DFT results

Compound	Space group	Functional	V/N [Å³ per atom]	measured
beta-cristobalite SiO2	I-42d	PBEsol	15.2	SiO2 (P3221): volume 12.54 Å³/atom (diffraction)